[vdW-DF-C09] InSbO3 (R3m, no. 160): formation energy from the elements = -1.42 eV atom⁻¹
[r2SCAN+rVV10] Zr6Ni2ON (C2/m): formation energy from the elements = -1.27 eV atom⁻¹
[PET-MAD-S 1.6 (machine-learned potential)] ScAl4N5 (I4/m, no. 87): formation energy from the elements = -1.57 eV atom⁻¹
[MACE-MPA-0 (machine-learned potential)] Ba2Ca2As2O (I4/mmm): formation energy from the elements = -1.75 eV atom⁻¹
[r²SCAN] Fe2Pd3Au (P4/mmm, no. 123): formation energy from the elements = -0.14 eV atom⁻¹
[SevenNet-l3i5 (machine-learned potential)] TaNi2Cu (I-4m2, no. 119): formation energy from the elements = -0.18 eV atom⁻¹
[RPA@r2SCAN] CuGaS2 (R-3m): formation energy from the elements = -0.60 eV atom⁻¹
[rev-vdW-DF2] CaAuMgSi2 (I-4m2): formation energy from the elements = -0.49 eV atom⁻¹
[optB86b-vdW] ScNb2Mg (P4/mmm, no. 123): formation energy from the elements = 0.21 eV atom⁻¹
[OFR2] ScTaB4 (P6/mmm, no. 191): formation energy from the elements = -0.90 eV atom⁻¹
[LDA] InAlP2 (Pmmn, no. 59): formation energy from the elements = -0.19 eV atom⁻¹
[r²SCAN] MgNb2O6 (Amm2): formation energy from the elements = -2.80 eV atom⁻¹ [measured: MgNb2O6 (Pbcn): formation enthalpy = -2576 kJ/mol, or -2.966 eV/atom (powder, DSC heat of reaction of MgO with Nb2O5)]